Computed values

[r2SCAN+rVV10] UO2Cl2 (Pnma): mean atomic volume = 20.7 Å³/atom; vs measured: volume = 20.99 Å³/atom (diffraction)
[DD-r2SCANH with spin-orbit coupling] aragonite-type SrCO3: bandgap difference (lowest direct − fundamental, DD-r2SCANH) = 0.02 eV
[r2SCAN meta-GGA] Cr5LiS8 (C2/m): calculated density = 3.61 g/cm3, energy above the convex hull of competing phases = 83 meV per atom, cohesive energy per atom = 4.08 eV/atom, total density of states (TDOS) at E_F = 0.31 per eV per atom
[HSE06 hybrid DFT] PtO2H (Pmn21): calculated electronic band gap = 1.70 eV
[r2SCAN meta-GGA] Ir7Lu3B2 (I4/mmm): mean atomic volume = 15.9 Å³/atom
[r2SCAN+rVV10] AgCs3Te2 (R-3c): calculated density = 4.08 g/cm3, energy above the convex hull of competing phases = 39 meV per atom, cohesive energy per atom = 2.73 eV/atom
[an optimally tuned hybrid with spin-orbit coupling] BeRbPO4 (Pna21): calculated electronic band gap = 9.21 eV
[r2SCAN meta-GGA] VO5As (P4/n): total magnetic moment per atom = 0.00 μB/atom
[r2SCAN+rVV10] ClO2F (Cm): calculated density = 2.17 g/cm3, cohesive energy per atom = 2.26 eV/atom
[r2SCAN+rVV10] Li2C2O4 (P21/c): formation enthalpy = -1.74 eV/atom; vs measured: formation enthalpy = -1375 kJ/mol (powder, 298.15 K, solution calorimetry)
[r2SCAN+rVV10] Al2CuSe3Br (Cm): formation enthalpy = -0.88 eV/atom
[r2SCAN meta-GGA] KTaS3 (Cmc21): mean atomic volume = 25.6 Å³/atom
[r2SCAN meta-GGA] filled Re3B-type V3PN: total magnetic moment per atom = 0.00 μB/atom
[r2SCAN+rVV10] Al3H9S2O15 (R3m): total magnetic moment per atom = 0.00 μB/atom
[r2SCAN meta-GGA] InRuNbLi (F-43m): mean atomic volume = 15.8 Å³/atom
[r2SCAN meta-GGA] Ta2BaO6 (P4/mmm): calculated density = 7.77 g/cm3, energy above the convex hull of competing phases = 56 meV per atom, cohesive energy per atom = 7.12 eV/atom; vs measured: Ta2BaO6 (hexagonal, P6/mmm): density = 7.65 g/cm³ (experimental density)
[r2SCAN meta-GGA] FeCuF6 (P2/c): mean atomic volume = 12.0 Å³/atom
[r2SCAN meta-GGA] MnFeO4H2 (P21): calculated density = 4.42 g/cm3, energy above the convex hull of competing phases = 9 meV per atom, cohesive energy per atom = 4.56 eV/atom
[r2SCAN meta-GGA] PbNi2F6 (R32): calculated density = 5.99 g/cm3, energy above the convex hull of competing phases = 50 meV per atom, cohesive energy per atom = 4.25 eV/atom
[PBEsol+DMFT at 600 K, paramagnetic] NiY2KO5 (Pnma), double counting: following, kelvin: 600: PM-phase electronic gap within DMFT = 0.5 eV, largest persistent on-site moment along one axis in the paramagnetic DMFT solution = 1.0 μB, maximum DMFT instantaneous local moment √⟨m_z²⟩ = 1.35 μB
[r2SCAN+rVV10] Cs3AlO3 (C2/m): total magnetic moment per atom = 0.00 μB/atom
[HSE06 hybrid DFT] CsH4F5 (Fdd2): calculated direct gap E_g^dir = 9.60 eV
[r2SCAN meta-GGA] Ba2BeAs2 (Pnnm): calculated density = 4.35 g/cm3, energy above the convex hull of competing phases = 50 meV per atom, cohesive energy per atom = 3.77 eV/atom
[GGA-PBE] PbF2 (P4/nmm): formation enthalpy = -2.31 eV/atom; vs measured: PbF2 (orthorhombic, Pnma): formation enthalpy = -2.294 eV/atom
[PBEsol+DMFT at 600 K, paramagnetic] WCoPb2O6 (C2/m): maximum DMFT instantaneous local moment √⟨m_z²⟩ = 2.89 μB, largest persistent on-site moment along one axis in the paramagnetic DMFT solution = 2.9 μB, PM-phase electronic gap within DMFT = 2.0 eV
[HSE06 hybrid DFT] KBaMg3As3 (Pmmn): calculated direct gap E_g^dir = 1.15 eV
[r2SCAN meta-GGA] CoMgGe (Pnma): formation enthalpy = -0.19 eV/atom
[r2SCAN meta-GGA] Pt2LuGd2 (C2/m): shear modulus = 29 GPa, elastic modulus (E) = 77 GPa
[r2SCAN+U] PtMnF8 (C2): mean atomic volume = 12.1 Å³/atom
[r2SCAN meta-GGA] Ba2Ca(BO3)2 (R-3m): calculated direct gap E_g^dir = 5.03 eV
[HSEsol] BaYCuSe3 (P21/m): total magnetic moment per atom = 0.00 μB/atom
[r2SCAN+rVV10] BiB3O6 (C2): B_0 = 55 GPa; vs measured: bulk modulus = 38 GPa (high-pressure powder XRD)